Computed values

According to r²SCAN+rVV10, ReF$_{5}$ (rhenium pentafluoride) (space group I4/m, tetragonal) has a computed smallest direct band-gap energy E$_{g}$,dir of 1.22 eV.
In experiments on LuFeO3 (Pnma), the volume is 10.94 Å³/atom (diffraction). At the RPBE level, orthorhombic LuFeO3 (space group Pnma) (compare: mixture) shows a V$_{RPBE}$ of 11.50 Å³/atom, a RPBE formation energy of -2.216 eV/atom and a largest atomic magnetic moment calculated with the RPBE functional of 3.60 μB.
At the r²SCAN+rVV10 level, RbAuTe (space group Cmcm) shows a formation enthalpy of -0.71 eV/atom.
According to DFT-PBE, KInSnS4 (space group P21/m) has a net spin moment of 0.00 μB/atom.